Simulation summary

| Formula | Symmetry | Case | Theory | Remark | Result | observed |
|---|---|---|---|---|---|---|
| MgHg4SeTe4 | Imm2 | (010) surface, 4.6 Å film | r²SCAN | - | mean nearest-neighbour distance 2.697 angstrom; slab thickness between the outermost nuclei 3.338 angstrom; separation of the closest pair of atoms 2.500 angstrom | - |
| SiS2 | P21/c | Pt substituting for Si, 1 in 12 | B1WC | - | theoretical highest occupied to lowest unoccupied eigenvalue gap 1.767 eV | - |
| Y2C electride | R-3m | neutral O interstitial, 36-atom cell, C-rich | HSE | doubtful: it includes the strain energy of another functional's geometry | energy of formation -5.83 eV | - |
| Zr2TiS3Se3 | - | Sn_Zr (next to 3 S and 3 Se) in a sheet, 1 in 6 | HISS | - | electron affinity (EA) 5.58 eV | - |
| Hf2ZrTiN2 | Amm2 | - | BEEF-vdW | - | N(E) within ~0.4 eV of EF 0.481 states/eV per atom | - |
| SrCu2O3 | Cmmm | Ti substituting for Sr, 1 in 6 | r2SCAN+rVV10 | doubtful: it includes the strain energy of another functional's geometry | substitution energy E_sub -0.29 eV | - |
| Th3Pt4 | R-3 | - | LDA | - | N(E) within ~0.4 eV of EF 0.676 states/eV per atom | - |
| CdSn4Se5 | I4 | V_Se⁰ (next to 1 Cd and 5 Sn), 30-atom cell | vdW-DF-cx | - | theoretical largest gap near EF 0.219 eV; theoretical highest occupied to lowest unoccupied eigenvalue gap 0.219 eV | - |
| Cu2SnTe3 | Cm | Se_Sn, 1 in 5 | PET-OMat-S (machine-learned potential) | - | substitution energy E_sub 1.12 eV | - |
| Sc2IrO6 | P42/mnm | Sr substituting for Sc, 1 in 8 | optB86b-vdW | - | N(E) within ~0.4 eV of EF 0.624 states/eV per atom | - |
| Fe6CoPt2Ni | P4mm | - | SevenNet-l3i5 (machine-learned potential) | - | lowest q = 0 optical phonon frequency ν_opt (minus sign if imaginary) 44.49 cm^-1 | - |
| orthorhombic perovskite NaCoF3(100) | - | 11.2 Å film | GGA-PBEsol | not the ground state | ionization potential (IP) 4.82 eV | - |
| rock-salt InP | Fm-3m | Sn_P, 1 in 27 | r²SCAN | doubtful | substitution energy E_sub 0.69 eV | - |
| hexagonal CdTe | - | Cd_Te⁰, 36-atom cell | LDA | - | theoretical largest gap near EF 0.705 eV; theoretical highest occupied to lowest unoccupied eigenvalue gap 0.046 eV | CdTe (P63mc): band gap 1.47 eV (film, UV-Vis absorption) |
| wurtzite ZnSe | P6_3mc | W_Zn, 1 in 18 | r²SCAN | - | cell length a 4.002 angstrom; length of lattice vector c 6.631 angstrom; mean dopant–neighbour distance over the 4 closest atoms 2.538 angstrom; relative change in mean atomic volume 1.049 % | - |
| BaZn2InSn | - | (100)-oriented film, about 9 Å thick (on the ordered crystal's own axes) | SOGGA | - | work function φ 3.53 eV | - |
| In2S2Te | I4_1md | P_S, 1 in 12 | r²SCAN | doubtful: the moment doesn't fit the electron count, so bands are partly filled on this k-mesh | theoretical largest gap near EF 1.702 eV; theoretical highest occupied to lowest unoccupied eigenvalue gap 0.000 eV | - |
| Cd2HgTe3 | Cm | V_Te⁰ (site 1 of 6), 36-atom cell, from the pure elements | r²SCAN | - | energy of formation 2.74 eV | - |
| TaRu2(101) | I4_1/amd | 7.6 Å film | GGA-PBEsol | - | N(E) within ~0.2 eV of EF 1.123 states/eV per atom | - |
| ScRhCu2 | P4/mmm | Fe substituting for Rh, 1 in 8 | GGA-PBEsol | doubtful | substitution energy E_sub 1.81 eV | - |
| HgAl2SnO6 | R-3 | - | SCAN+rVV10 | - | electron effective mass m* 0.32 m_e | - |
| CoNi7Ge4 | Pm | V_Ni⁰ (site 3 of 7), 24-atom cell | GGA-PBEsol | - | N(E) within ~0.4 eV of EF 0.528 states/eV per atom | - |
| BaS3 | Aea2 | - | GGA-PBEsol | - | Voigt–Reuss–Hill shear modulus 6.00 GPa; Hill Young's modulus EH 16.87 GPa; Poisson's ratio (Voigt–Reuss–Hill average) 0.406; polycrystalline longitudinal elastic wave velocity vl 3.249 km/s; transverse acoustic velocity vT in polycrystalline form 1.293 km/s; ΘD (elastic) 145.4 K | - |
| Ca3MgS3O | Amm2 | - | r²SCAN | - | density 2.539 g/cc; mean nearest-neighbour distance 2.350 angstrom; cell length a 3.938 angstrom; lattice constant b 10.13 angstrom; length of lattice vector c 8.415 angstrom; average bond length from O to its 6 closest atoms 2.725 angstrom | - |